DFT results

* ordered Si0.5Sn0.5 (P6_3mc): DFT-LDA computed smallest direct gap 0.315 eV
* Sc2ZnSiO6 (P2_1/c): r2SCAN meta-GGA computed smallest direct gap 5.060 eV
* SiCO4 (Cmmm): GW (G0W0 from PBE) computed smallest direct gap 4.112 eV
* HfSSe, two-dimensional structure, ε_biax = +2.25% in plane: HSEsol computed smallest direct gap 2.395 eV
* LaH2F (P6/mmm), under uniaxial strain of +1% in the [11-20] direction: GGA-PBE computed smallest direct gap 2.308 eV
* As2Te3, sheet, +2.4% biaxial strain in its plane: HSE06@PBE computed smallest direct gap 1.001 eV
* BaSnHf2O6 (P4/mmm): HSE06@PBE computed smallest direct gap 4.076 eV
* GeBiSb3S7 (P3m1): r2SCAN+rVV10 computed smallest direct gap 0.649 eV
* KNaH2 (P4/mmm), +3% shear strain between [110] and [001]: BLYP+D3(BJ) computed smallest direct gap 2.846 eV
* SiGe9 (Imm2): HSEsol (remark: doubtful: the step to a band edge, which was taken from another method's bands, may not hold here) computed smallest direct gap 0.966 eV
* wurtzite gallium(III) nitride: PBE0 computed smallest direct gap 4.132 eV [expt.: band gap 3.4 eV (2H)]
* Mg3Cd2O5 (R-3m): GGA-PBE computed smallest direct gap 1.792 eV
* zinc-blende aluminium phosphide (F-43m): GW (G0W0 from PBE) computed smallest direct gap 3.993 eV [expt.: smallest direct gap 3.63 eV (zincblende, 4 K, optical)]
* Cs2Pb2Cl3I3 (Pmm2): GGA-PBE computed smallest direct gap 1.861 eV
* GaY3N4 (P3m1): LAK computed smallest direct gap 1.717 eV
* MoSSe (P-6m2), -1.6% (0001) biaxial strain: DFT-LDA computed smallest direct gap 1.101 eV
* ordered Al1.5Ga0.5O3 (R-3), -2% (0001) biaxial strain: HSE06@PBE computed smallest direct gap 7.070 eV [expt.: Al1.5Ga0.5O3 (alloy, R-3c): band gap 7.88 eV (film, XPS energy-loss onset)]
* ordered In1.5Al0.5O3 (R3): HSE06@PBE computed smallest direct gap 3.422 eV
* AlGe2TaO6 (Fm-3m): HSE06@PBE computed smallest direct gap 3.205 eV
* chalcopyrite AGS, +1% (001) biaxial strain: GGA-PBE computed smallest direct gap 0.840 eV [expt.: unstrained AgGaS2 (I-42d): band gap 2.7 eV (77 K, photoluminescence excitation)]
* anatase-type stannic oxide, +2.4% (001) biaxial strain: GW (G0W0 from PBE) computed smallest direct gap 3.368 eV [expt.: unstrained SnO2 (P42/mnm): band gap 3.62 eV (300 K)]
* Sn2Ge2Se3Te (Pm), under uniaxial strain of -0.8% in the [010] direction: GW (G0W0 from PBE) computed smallest direct gap 0.838 eV
* α-quartz beryllium difluoride (P3_121): HSE06@PBE computed smallest direct gap 10.60 eV
* open-framework elemental silicon (Si24) (Cmcm): revPBE computed smallest direct gap 0.628 eV [expt.: smallest direct gap 1.51 eV (single crystal, optical absorption)]